Within B3LYP, Ba2ZrTiO6 in P4mm (-1.5% biaxial strain in the (001) plane) is found to have a calculated energy band gap of 4.41 eV. In experiments on unstrained Ba2ZrTiO6 (alloy, Pm-3m), the band gap is 3.3 eV (diffuse reflectance).
Within GW (G₀W₀@LDA), orthorhombic HISe<sub>2</sub>Y<sub>2</sub> in No. 25 (ε<sub>biax</sub> = +3% in the (010) plane) is found to have a calculated energy band gap of 0.85 eV.
rhombohedral AlAuO<sub>2</sub> in No. 166 (initialized in the R-3m phase) was studied in AM05, where its calculated energy band gap equals 0.70 eV.
Within PBE+D3, orthorhombic O<sub>8</sub>Si<sub>3</sub>Sn in No. 71 ((010) plane strained biaxially by +3%, remaining dimensions unchanged) is found to have a calculated energy band gap of 2.60 eV.
monoclinic As<sub>7</sub>Ga<sub>5</sub>In<sub>2</sub> in No. 8 (Cm atomic arrangement with 48% mixed pairs) was studied in GGA-PBE, where its calculated energy band gap equals 0.00 eV.
Within HSE06@PBE, trigonal AlInN<sub>4</sub>Y<sub>2</sub> in No. 156 (ε<sub>biax</sub> = +1% in the (0001) plane) (remark: doubtful: differences from other cells or methods may come from unequal k-meshes, smearings or other settings) is found to have a calculated energy band gap of 2.05 eV.
Within GGA-PBEsol, monoclinic Ge<sub>3</sub>N<sub>8</sub>Si<sub>3</sub> in No. 9 is found to have a calculated energy band gap of 3.34 eV.
Within DFT-LDA, cubic Pb<sub>4</sub>SeTe<sub>3</sub> in No. 221 is found to have a calculated energy band gap of 0.00 eV.